crystal, symmetry, system, method, result, measured
Ag5Pt3, "R-3m, #166", "neutral Pt monovacancy, 32-atom host supercell", r²SCAN, average outward displacement of the defect's nearest neighbors -0.027 angstrom; largest atomic shift in the host crystal 0.085 angstrom, -
kesterite Cu2ZnSnSe4, I-4, "Ga substituting for Cu (site 1 of 2), 1 in 8", HSE, theoretical maximum gap around the Fermi energy 0.430 eV; theoretical energy gap between occupied and unoccupied states 0.000 eV, undoped Cu2ZnSnSe4 (I-4): band gap 1.0 eV